DFT results

Crystal  Symmetry  Case  Functional  Remark  Result  measured
RuZn3  I4/mmm  -  r²SCAN  -  bulk modulus 153 GPa  -
Mg2Pt6B  Fm-3m  pH: 0  a Pourbaix diagram (r2SCAN, with tabulated energies of ions and oxides)  -  driving force to decompose in water at pH 0 and 0.7 V 1.30 eV per atom; share of its atoms other than O and H that dissolve or leave as gas at pH 0 and 0.7 V 33 %; volume of the solids with oxygen that it turns into at pH 0 and 0.7 V, over its own 0.0  -
tin(IV) pyrophosphate  #2  -  r2SCAN+rVV10  -  volume 13.2 Å³ per atom  SnP2O7 (Pa-3): volume 14.04 Å³/atom (diffraction)
lanthanum copper oxyselenide  #129  -  r²SCAN  -  volume 18.1 Å³ per atom  volume 18.19 Å³/atom (diffraction)
(10-11) HfNi6Si4 surface  #187  treated as non-magnetic  r²SCAN  -  surface energy 2.07 J/m²  -
Ca3SnBr8  #166  -  r2SCAN+rVV10  -  density 3.72 g/cm³; energy above competing phases 14 meV/atom; cohesive energy 3.74 eV/atom  -
Sr2PtBi  #225  -  a learned potential, on a structure that the potential relaxed and DFT didn't  -  volume by a learned potential, on a structure that it relaxed and DFT didn't 28.61 Å³ per atom; formation energy by a learned potential, on a structure that it relaxed and DFT didn't -0.701 eV per atom; energy above rivals by a learned potential, on a structure that it relaxed and DFT didn't 265 meV per atom  -
TlSnF3  #161  -  HSE  -  calculated band gap 4.10 eV  -
LiCa2IBr2ClF  #1  -  HSE  -  calculated band gap 5.64 eV  -
K4Cu2Te2S  #15  -  r2SCANh  -  calculated band gap 2.89 eV  -
TlV4Se4S4  #8  -  r²SCAN  -  density 4.44 g/cm³; energy above competing phases 34 meV/atom; cohesive energy 4.22 eV/atom; states at Fermi level 0.08 per eV per atom  -
ZrRh2  Pnma  -  r²SCAN  -  volume 16.1 Å³ per atom  -
Ni6Ag3Cd2In13  #156  -  r²SCAN  -  bulk modulus 86 GPa  -
Na8Si(SO4)6  #147  -  r2SCAN+rVV10  -  volume 12.5 Å³ per atom  -
(110) Rh5Bi8 surface  #12  -  r²SCAN  on (110), next to Rh  barrier to splitting gaseous CH4 in r2SCAN 1.4 eV; energy of CH4's fragments side by side in r2SCAN 1.29 eV; transition-state energy for splitting CH4 in r2SCAN 1.40 eV  -
Li8ThO6  #148  -  r²SCAN  -  density 4.18 g/cm³; energy above competing phases 59 meV/atom; cohesive energy 4.74 eV/atom  -